Calculated properties

As measured, YGa2 (P6/mmm) has a formation enthalpy of -204 kJ/mol (give or take 0.024, by direct synthesis calorimetry).
Task: estimate the PBEsol result for YGa2 [P6/mmm].
Answer: formation enthalpy -0.7 eV atom⁻¹

Task: estimate the vdW-DF result for FeMnSSe [R3m] (+1.2% (10-10) biaxial strain).
Answer: magnetic moment 1.3 Bohr magnetons per atom

Q: What does SCAN give for CoNiSi4 [R-3m] (-1% biaxial strain in the (0001) plane)?
A: The DOS within ~0.2 eV of EF is 0.166 states/eV per atom.

Task: estimate the PBE result for YInO3 [R32] (remark: doubtful).
Answer: directional harmonic mean hole mass ⟨1/mh*⟩⁻¹ 2.345 m0

Q: What does PET-OMat-S (machine-learned potential) give for SrAg4PSb [R3m] (-2% (0001) biaxial strain)?
A: The average volume per atom is 22 Å^3/atom.

Task: estimate the MACE-MPA-0 (machine-learned potential) result for Na6Se5O [P3] (remark: doubtful).
Answer: average volume per atom 26 Å^3/atom

Q: What does SevenNet-l3i5 (machine-learned potential) give for ordered CdTe0.25Se0.25S0.5 [Cm]?
A: The B0 is 46 GPa.

Q: What does PBE+D3(BJ) give for SbGaSe2Te [Cm] (+2% (100) biaxial strain)?
A: The longest Sb bond length in the first coordination shell is 3.094 Å and the perpendicular strain ε⊥ along the (100) normal is -2.633 %.

Q: What does rSCAN give for ZnSiO3 [R32]?
A: The effective mass of electrons is 0.32 m0.

Task: estimate the LDA result for ordered GeTe0.25Se0.75 [R3m] (at a pressure of 2 GPa).
Answer: average volume per atom 22 Å^3/atom

Q: What does LDA give for ordered Sn0.5Ge0.5Se2 [P21/c]?
A: The formation enthalpy is -0.1 eV atom⁻¹.

Q: What does PBE give for Ti [P6/mmm] (at 12 GPa)?
A: The (V − V0)/V0 is -8.747 %.

Q: What does LDA give for ordered Na0.5Li0.5NbO3 [R3] (+3% strain applied along the [0001] axis)?
A: The calculated electronic band gap is 3.2 eV.

Q: What does WC give for HfWS5 [I4mm]?
A: The average volume per atom is 34 Å^3/atom.

Q: What does PBEsol give for ordered SrHf0.5Zr0.5O3 [P4/mmm] (at a pressure of 2 GPa)?
A: The lattice constant a is 4.099 Å, the lattice parameter c is 8.200 Å, the volumetric mass density is 6.521 g/cm³, the average nearest-neighbor distance is 2.214 Å, the shortest Zr–X distance (X in the first shell) is 2.049 Å and the longest Zr bond length in the first coordination shell is 2.063 Å.

Q: What does PBEsol give for gamma-SnF2 [P41212] (uniaxially strained by +4.5% along [001], zero transverse strain)?
A: The effective mass of electrons is 0.66 m0.

Q: What does r²SCAN give for Pd4Se3S5 [R3] (-0.8% biaxial strain in the (0001) plane)?
A: The lattice constant a is 8.506 Å, the lattice parameter c is 10.52 Å, the volumetric mass density is 6.221 g/cm³, the average nearest-neighbor distance is 2.274 Å, the shortest Se–X distance (X in the first shell) is 2.208 Å and the longest Se bond length in the first coordination shell is 2.208 Å.

Measurements on MgB2 (P6/mmm) find a plasma energy of 6.3 eV (roughly, along c, from the spectral weight below 1.7 eV, at room temperature, by ellipsometry and reflectivity, on a single crystal). Measurements on MgB2 (P6/mmm) at ambient pressure find a plasma energy of 6.3 eV (in the basal plane, 295 K, ellipsometry and reflectivity).
Task: estimate the PW91 result for AlB2-type MgB2 [P6/mmm] (at a pressure of 9 GPa).
Answer: DOS within ~0.2 eV of EF 0.228 states/eV per atom, average band velocity magnitude at EF 8.454 10⁵ m/s, directionally averaged bare plasma frequency 7.223 eV, intraband plasma energy for polarisation parallel to the basal plane 7.274 eV, ωp ∥ c 7.119 eV and ρ × λ (directional average) 8.755 10⁻¹⁶ Ω m²

Task: estimate the RPBE result for HfZrN2 [P4/mmm] (at 6 GPa).
Answer: DOS within ~0.2 eV of EF 0.318 states/eV per atom and average band velocity magnitude at EF 9.833 10⁵ m/s

Q: What does r²SCAN give for Mg2CdZn3O6 [Cm] (-1.5% strain applied along the [001] axis)?
A: The lattice constant a is 12.07 Å, the unit-cell parameter b is 3.320 Å, the lattice parameter c is 7.672 Å, the volumetric mass density is 5.047 g/cm³, the average nearest-neighbor distance is 1.981 Å and the shortest Cd–X distance (X in the first shell) is 2.154 Å.

Q: What does rev-vdW-DF2 give for PbSi2C2Sn [P3m1] (-2.4% uniaxial strain along [0001])?
A: The ⟨ε⊥⟩ is 0.110 %.

Task: estimate the HSE06@PBE result for Zr3Ge3N8 [Imm2].
Answer: calculated electronic band gap 1.7 eV

Q: What does PBE give for Hf2NbSe6 [Immm]?
A: The average volume per atom is 23 Å^3/atom.

Q: What does SevenNet-0 (machine-learned potential) give for ordered In1.5Al0.5TlSb3 [C222]?
A: The isotropic shear modulus μ (Hill approximation) is 10.48 GPa, the polycrystalline Young's modulus (Hill) is 28.75 GPa, the Poisson's ratio νH in the Hill approximation is 0.371, the polycrystalline longitudinal sound velocity is 2.988 km s⁻¹, the speed of sound (shear waves, polycrystal) is 1.351 km s⁻¹ and the θD from the mean sound velocity is 136.9 K.